Simulation summary

According to PBE, In2AlP2As (No. 8) has a theoretical band gap E_g of 0.7 eV. At the HSE06 level, SnSi2 (No. 12) shows a theoretical band gap E_g of 0.8 eV. At the PBE+D3(BJ) level, LuTlAsCl (No. 160) shows a cell volume per atom of 28 Å³ per atom. At the PBE level, Bi_Ti in Ti2CrN3 (No. 71) (x_Bi = 10%) shows a density of states within about 0.4 eV of the Fermi energy of 0.379 states/eV per atom, a spin polarization P close to the Fermi level of -11.21 %, a net spin magnetization integrated over the cell of 9.22 Bohr magnetons and a highest spin moment of any atom of 2.242 Bohr magnetons. According to PBE+D3(BJ), HfPt2Se6 (No. 12) has a cell length a of 18.53 Å, a b-axis length of 3.734 Å, a unit-cell parameter c of 5.707 Å, a density of 8.772 g/cc, an average nearest-neighbor distance of 2.547 Å and an interaxial angle β in the conventional cell of 91.66 degrees. According to PBE, a neutral Zr-on-Hf antisite (site 1 of 2) in Hf2ZrTiO8 (Pmm2) (24-atom cell, from the pure elements) (remark: doubtful) has a ΔE_f of 0.3 eV. At the MACE-MPA-0 (machine-learned potential) level, the (0001) surface of alpha-quartz GeO2 (P3221) (5.8 Å film) shows a surface energy per unit area of 1.5 J/m^2. At the PBE level, MgZn3O4 (No. 6) shows a theoretical band gap E_g of 1.3 eV. Experimentally, Mg0.25Zn0.75O (alloy, wurtzite, P63mc) has a band gap of 3.8 eV (film, 300 K, optical absorption).